With PET-OMAD-S (machine-learned potential), we obtain for WMoO6 (P4/nmm) a V/N of 14.0 Å^3/atom.
In the lab, unstrained Ru (P63/mmc) shows a volume of 13.57 Å³/atom (diffraction). Calculations on hcp Ru (P6_3/mmc) ([11-20] axis strained uniaxially by +0.75%) with LDA yield a V/N of 13.1 Å^3/atom.
With MS-PBEl, we obtain for barium tantalum lead oxide (Ba2TaPbO6) (P4/mmm) a V/N of 15.8 Å^3/atom.
In experiments on MgTe (P63mc), the volume is 32.42 Å³/atom (diffraction). Calculations on NaCl-type MgTe with mBEEF yield a V/N of 26.0 Å^3/atom.
Calculations on KCO2H (Cmcm) ((100) biaxial strain, ε = -2%) with HSE06 yield a V/N of 13.9 Å^3/atom.
Calculations on TeSe3O8 (Pm) ([010] axis strained uniaxially by +2%) with rev-vdW-DF2 yield a V/N of 14.6 Å^3/atom.
In experiments on PbO2 (P42/mnm), the volume is 13.88 Å³/atom (diffraction). With MACE-MPA-0 (machine-learned potential), we obtain for lead oxide (PbO2) (I4_1/amd) a V/N of 16.6 Å^3/atom.
With PBEsol, we obtain for Mg2CoAl intermetallic (P6_3/mmc) a V/N of 16.4 Å^3/atom.
With SevenNet-0 (machine-learned potential), we obtain for Ti2Ni4ZnAl intermetallic (P-3m1) a V/N of 13.4 Å^3/atom.
Calculations on OCl2 (I4_1/amd) (at 2 gigapascals) with r2SCAN+D3(BJ) yield a V/N of 19.0 Å^3/atom.
With HSE12, we obtain for PbSi7C3Ge5 (R3m) (at 4 gigapascals) a V/N of 17.3 Å^3/atom.
Measurements on USi2 (I41/amd) find a volume of 18.14 Å³/atom (diffraction). Calculations on uranium silicide (USi2) (I4_1/amd) with r²SCAN yield a V/N of 17.5 Å^3/atom.